Simulation summary

| crystal | space group | system | functional | remark | net magnetic moment μ [μ_B/atom] | experiment |
|---|---|---|---|---|---|---|
| hexagonal Co1 Cu1 | P$\bar{6}$m2 | - | DFT-PBE | - | 0.80 | - |
| monoclinic Co2 Li1 O4 | P2/m | +1.5% uniaxial strain along [010], other dimensions held | DFT-PBE | doubtful | 0.14 | - |
| L10 PdFe | - | - | DFT-PBEsol | - | 1.62 | Fe0.5Pd0.5 (alloy, Fm-3m): saturation moment per atom 1.604 μB |
| cubic Fe7 Pt1 | Im$\bar{3}$m | - | WC | - | 2.19 | - |